Simulation summary

[PBE] Pd2TeSeS2, two-dimensional crystal (remark: doubtful): ionisation energy = 5.23 eV
[PBEsol] sphalerite-type CdSe, neutral selenium self-interstitial, cadmium-rich, 32 atoms/cell: E_form = 2.65 eV
[PET-OMat-S (machine-learned potential)] rock-salt InN (#225), zirconium substituting for indium, 1 of 16 replaced: substitution energy = -3.93 eV
[PBEsol+D3] corundum-type In2O3: atomic volume = 12.6 Å³/atom [measured: volume = 12.61 Å³/atom (diffraction)]